Simulation summary

HgAl2TeSe3 (space group P1) by evGW0 => calculated bandgap energy 2.72 eV
orthorhombic MgNiCu2Sb2 (space group I212121, No. 24) by r²SCAN+rVV10 => calculated bandgap energy 0.00 eV
orthorhombic Fe2Mo3O12 by r²SCANh => calculated bandgap energy 3.47 eV
hexagonal Cs5AgP2 (space group P63/mmc, No. 194) by HSE06 hybrid DFT => calculated bandgap energy 0.79 eV
cubic Be26GeS27 (space group F-43m, No. 216) by HSE06 hybrid DFT => calculated bandgap energy 1.43 eV
rhombohedral NaLiTiCl6 (space group R-3, No. 148) by HSE06 hybrid DFT => calculated bandgap energy 3.72 eV
monoclinic Cu12Cd6Ge5PoTe24 (space group C2, No. 5) by HSEsol => calculated bandgap energy 0.58 eV
hexagonal CaSe (space group P63/mmc, No. 194) by HSE06 hybrid DFT => calculated bandgap energy 3.08 eV [lab value: CaSe (NaCl type, Fm-3m): band gap = 3.85 eV (single crystal, 2 K, indirect, X conduction band to Γ valence band)]
Ca3Ga2Te2O12 (space group I41/acd) by HSE06 hybrid DFT => calculated bandgap energy 4.23 eV
rhombohedral BAs (space group R-3m, No. 166) by r²SCAN+rVV10 => calculated bandgap energy 0.47 eV [lab value: BAs (zincblende, F-43m): band gap = 1.83 eV (single crystal, UV-Vis transmission)]
rhombohedral PbV2O7 (space group R-3c, No. 167) by r²SCAN+U => calculated bandgap energy 2.76 eV
cubic PbPtTe (space group P213, No. 198) by DFT (PBEsol) => calculated bandgap energy 0.00 eV
orthorhombic Cu2SiS3 (space group Imm2, No. 44) by r2SCAN meta-GGA => calculated bandgap energy 0.41 eV [lab value: Cu2SiS3 (phase not stated): band gap = 2.56 eV]
monoclinic Bi2MgO4 (space group C2/m, No. 12) by r2SCAN meta-GGA => calculated bandgap energy 2.57 eV
monoclinic Hf2CI2 (space group P21/m, No. 11) by r²SCAN+rVV10 => calculated bandgap energy 0.00 eV
rhombohedral CaCdS2 (space group R-3m, No. 166) by G0W0 with spin-orbit coupling => calculated bandgap energy 3.81 eV
trigonal YCdAsSe (space group P3m1, No. 156) by DD-r²SCANH with spin-orbit coupling => calculated bandgap energy 1.80 eV
orthorhombic NaLiZnGa2Te5 (space group P212121, No. 19) by HSE06 hybrid DFT => calculated bandgap energy 1.85 eV
monoclinic YHfZrO5Cl (space group P21/c, No. 14) by HSE06 hybrid DFT => calculated bandgap energy 5.51 eV
cubic SiTe2 (space group I-43m, No. 217) by r2SCAN meta-GGA => calculated bandgap energy 1.74 eV
orthorhombic YAcSe3 (space group Cmcm, No. 63) by HSE06 hybrid DFT => calculated bandgap energy 1.38 eV
hexagonal TaNiAs2 (space group P63/mmc, No. 194) by r2SCAN meta-GGA => calculated bandgap energy 0.00 eV
CsNdTe2 (space group R-3m) by DD-RSH-CAM (remark: 4f levels left out) => calculated bandgap energy 2.26 eV
Li2CaTiO4 (space group I-42m) by evGW0 => calculated bandgap energy 7.84 eV